DFT results

Rb2FCl [P4/mmm] by LDA -> cell volume per atom 27.6 Å³/atom
SrScFeMnO6 [R3] by PET-OMat-S (machine-learned potential) -> lowest zone-center optical phonon frequency (negative if imaginary) 125.8 cm⁻¹
CsCdF2I [Pmmm], +1% biaxial strain in the (001) plane by PBE -> electron effective mass m* 0.37 mₑ
diamond-cubic germanium by LDA -> bulk elastic modulus 71 GPa [experiment: bulk modulus = 76.8 GPa]
ZrNbO4 [P4/mmm] by PBEsol -> density of states N(E) averaged over approximately E_F ± 0.2 eV 0.748 states/eV per atom
Nb6WC2P5 [P3m1] by PBEsol -> cell volume per atom 14.1 Å³/atom
Cs2BiAsO4 [C2] by HSE06 -> calculated bandgap 3.36 eV
Cd2ZnS2Se [I-4m2], -0.5% biaxial strain in the (001) plane by PET-OMat-S (machine-learned potential) -> cell volume per atom 25.1 Å³/atom
LaB2 [P6/mmm], +3% biaxial strain in the (11-20) plane, other dimensions held by PET-MAD-S 1.6 (machine-learned potential) -> energy relative to the unstrained structure 21.90 meV atom⁻¹, average in-plane stress (tensile positive) 7.451 GPa
TaW4CN4 [P-6m2], +2% biaxial strain in the (0001) plane by LDA (VWN) (remark: doubtful: the k-mesh, or the interpolation on it, may be too coarse) -> density of states N(E) averaged over approximately E_F ± 0.2 eV 0.404 states/eV per atom
Pd4GeSi3 [Pm] by PBE -> cell volume per atom 15.5 Å³/atom
chalcopyrite zinc germanium arsenide [I-42d], -3% uniaxial strain along [001], other dimensions held by PBE (remark: without LO-TO splitting) -> ω_max(Γ) 267 cm⁻¹ [experiment: unstrained ZnGeAs2 (I-42d): highest zone-centre phonon = 276 cm⁻¹ (room-temperature micro-Raman)]
Ti-Ru-Ni-Al compound TiRuNiAl [P4mm] by PET-OMat-S (machine-learned potential) -> lowest zone-center optical phonon frequency (negative if imaginary) 165.1 cm⁻¹
ordered CdS0.5Se0.5 [P4/mmm] by rVV10 -> density of states N(E) averaged over approximately E_F ± 0.4 eV 0.296 states/eV per atom, G_VRH 30.92 GPa, VRH Young's modulus 80.33 GPa, polycrystalline Poisson's ratio ν (Hill average) 0.299
LiPbGe [P63/mmc] by PBEsol -> a-axis length 5.010 Å, unit cell dimension c 6.082 Å, mass per unit volume 7.205 g/cm3, ⟨d_NN⟩ 2.942 Å
Mn-Fe-Pd-Ni compound MnFe2PdNi2 [Cm] by LDA -> calculated bandgap 0.00 eV
InAlSn2O6 [R3], +0.5% biaxial strain in the (0001) plane by PBEsol -> cell volume per atom 12.4 Å³/atom
ordered Ga0.75Al0.25Sb [Amm2], at 1.5 GPa by HSE06@PBE -> calculated minimum direct band gap 0.998 eV
CdSnO2 (cadmium tin oxide) [Pm], on the lattice of MgSnO2 by PBE -> ⟨d_NN⟩ 2.120 Å, mean distance between the cadmium site and the 4 closest atoms 2.287 Å
ordered SnTe1.5S0.5 [Cm], -3% biaxial strain in the (010) plane by rev-vdW-DF2 -> density of states N(E) averaged over approximately E_F ± 0.4 eV 0.552 states/eV per atom, energy relative to the unstrained structure 7.533 meV atom⁻¹, average in-plane stress (tensile positive) -1.190 GPa
CoNi2Cu3Sn2 [Pm] by PBE (remark: doubtful: it includes the strain energy of another functional's geometry) -> formation energy 0.01 eV/atom
lithium tetraiodoaluminate (LiAlI4), sheet by PBEsol -> ionisation energy 5.81 eV
ferrosoferric oxide (Fe3O4) [Fd-3m] by LDA (remark: not the ground state) -> net spin moment 0.86 Bohr magnetons per atom [experiment: saturation moment per atom = 0.583 μB (magnetite, saturation moment per formula unit)]
Pd3PtGe2Sn2 [Pm] by PBEsol -> formation energy -0.54 eV/atom